First-principles data

At the CHGNet 0.3.0 (machine-learned potential) level, Zn4S3Se in P3m1, no. 156 shows a volume of 21 Å³/atom.
At the PET-MAD-S 1.6 (machine-learned potential) level, rock-salt CaSe shows a volume of 26 Å³/atom.
At the GGA-PBE level, InAlO3 in R32, no. 155 ((11-20)-plane biaxial strain: -0.75%) shows a volume of 11 Å³/atom.
According to rev-vdW-DF2, CdGeSb2Te5 in P3m1, no. 156 ((0001)-plane biaxial strain: -2.25%) has a volume of 30 Å³/atom.
According to r²SCAN, La3Au3As4 in I-43d, no. 220 has a volume of 24 Å³/atom.
According to DFT-LDA, Cu3Sn in P6_3/mmc, no. 194 ((0001)-plane biaxial strain: -1%) has a volume of 13 Å³/atom. In the lab, unstrained Cu3Sn (Cmcm) shows a volume of 14.29 Å³/atom (293 K, diffraction).
At the GFN1-xTB (tight binding) level, face-centered cubic Ag shows a volume of 19 Å³/atom. In the lab, Ag (Fm-3m) shows a volume of 17.05 Å³/atom (293 K, diffraction).
According to MACE-MPA-0+D3(BJ) (machine-learned potential), SrTiGeO5 in P2_1/c, no. 14 ((001)-plane biaxial strain: +1.2%) has a volume of 13 Å³/atom. As measured, unstrained SrTiGeO5 (P21/c) has a volume of 12.75 Å³/atom (diffraction).
At the PET-OMAD-S (machine-learned potential) level, SrBiO2I in Cmcm shows a volume of 22 Å³/atom. Experimentally, it has a volume of 22.80 Å³/atom (diffraction).
According to PET-OMAD-S (machine-learned potential), Ti4Ta3VC8 in C2/m, no. 12 has a volume of 10 Å³/atom.
According to PET-OMAD-S (machine-learned potential), 4H-SiC (+2% strain applied along the [0001] axis) has a volume of 11 Å³/atom. Measurements on unstrained SiC (27-layer polytype, R3m) find a volume of 10.34 Å³/atom (diffraction).
At the PET-MAD-S 1.6 (machine-learned potential) level, NbWMoSi6 in Fmm2, no. 42 ((001)-plane biaxial strain: +1.2%) shows a volume of 14 Å³/atom.